First-principles data

With DFT (PBEsol), we obtain for the (0 1 0) surface plane of Ba2LaTaO6 [#12] (film thickness 6.1 Å) a theoretical smallest direct gap of 2.671 eV.

Calculations on the (11-20) surface plane of MgSnSSe [#160] (film thickness 3.9 Å) with PET-OMAD-S (machine-learned potential) yield a surface energy of 0.26 J/m2.

With DFT (PBEsol), we obtain for the (100) surface of RhGe [Pnma] (8.5 Å film) a surface energy of 2.25 J/m2.

With vdW-DF-C09, we obtain for InAlSbAs [#156] (remark: doubtful: it includes the strain energy of another functional's geometry) an energy of formation of -0.18 eV/atom.

Calculations on the (0 1 0) surface plane of Al6P4SbAs [#8] (film thickness 17.9 Å) with PBE0@PBE yield a theoretical smallest direct gap of 2.385 eV.

With r2SCAN meta-GGA, we obtain for the (100) surface of Sc3In2N5 [C2/m] (18.4 Å film) an ionization energy of 5.18 eV.

With DFT (PBEsol), we obtain for a 2D form of BiSbSeTe2 a lattice constant a of 4.206 Å, a mean distance to the nearest neighbour of 2.957 Å, a height between the outermost atoms of 7.293 Å and a mean distance from Se to its 3 nearest neighbours of 2.857 Å.

With DFT (PBE), we obtain for the (010) surface of TiSiO4 [Cmmm] (6.2 Å film) (remark: doubtful: it includes the strain energy of another functional's geometry) a surface energy of 0.59 J/m2.

With DFT (PBEsol), we obtain for the (1 1 0) surface plane of YSc2N3 [#139] (film thickness 4.6 Å) an ionization energy of 2.96 eV.

With DFT (PBEsol), we obtain for neutral H in an interstitial position in Ti2CN [#166] (pure-element reservoirs, 28-atom supercell) (remark: doubtful: it includes the strain energy of another functional's geometry) a defect formation energy of 1.16 eV.

With DFT-LDA, we obtain for YSc5N6 [#12] a lowest optical phonon at the zone centre (negative if imaginary) of 172.2 cm⁻¹.

Calculations on Ge substituting for Si (next to 6 Ni, 1 Pt and 6 Si) in PtNi3Si4 [R3] (12.5% Ge) with DFT (PBE) yield a density of states within about 0.4 eV of the Fermi level of 0.383 states/eV per atom.

Calculations on HgZnSeTe [#160] with HSE06 hybrid DFT yield a theoretical smallest direct gap of 0.644 eV.

Calculations on the (1 1 0) surface plane of Fe2CoPd [#123] (film thickness 5.7 Å) with DFT (PBEsol) (remark: doubtful) yield a spin polarisation near the Fermi level of -59.39 %.

Calculations on NaLiTiMoO6 [#146] with PET-MAD-S 1.6+D3(BJ) (machine-learned potential) yield an elastic constant C44 of 21.46 GPa, a highest zone-centre vibration of the computed cell of 894.1 cm⁻¹ and an energy of mixing from Li2TiMoO6 and Na2TiMoO6 in the R3 structure of 19.02 meV/atom.

With DFT (PBE), we obtain for a neutral Co vacancy (site 1 of 2) in Co2Si [Pnma] (24-atom cell) a density of states within about 0.4 eV of the Fermi level of 0.984 states/eV per atom, a spin polarisation near the Fermi level of -8.90 %, a net spin moment of the cell of 4.028 μB and a largest spin moment on one atom of 0.442 μB.

With r2SCAN meta-GGA, we obtain for Li4MgHg3 [Im-3m] a bulk modulus of 35 GPa.

Calculations on the neutral Si vacancy (site 1 of 2) in Ge3Si3N8 [#5] (periodic cell with 28 atoms) with DFT (PBE) yield a net spin moment of the cell of 4 μB.

Calculations on Sc4As3P [#221] with DFT (PBEsol) yield an energy of formation of -1.45 eV/atom.

Calculations on potassium aluminum tetrafluoride (KAlF4) [#127] with PET-MAD-S 1.6 (machine-learned potential) yield a volume of 13.0 Å³/atom. In experiments on it, the volume is 13.04 Å³/atom (diffraction).

Calculations on the (11-20) surface plane of MoSi3C4 [#156] (film thickness 4.6 Å) with r2SCAN+rVV10 yield a work function of 4.95 eV.

With HSE06@PBE, we obtain for the (0 1 0) surface plane of HgZn5Te6 [#8] (film thickness 13.0 Å) a theoretical band gap of 2.03 eV.

With PBE+D3(BJ), we obtain for a Br dopant on a Se site (site 2 of 2) in 3R-gallium(II) selenide (biaxial ε∥ = -1.5% on (0001), 7.14% Br) a lattice constant a of 3.717 Å, a lattice constant c of 24.02 Å, a mean distance from the doped site to its 3 nearest neighbours of 2.650 Å and a change in volume per atom of -0.127 %.

With DFT (PBE), we obtain for HfZrTi2S8 [#3] an energy of formation of -1.31 eV/atom.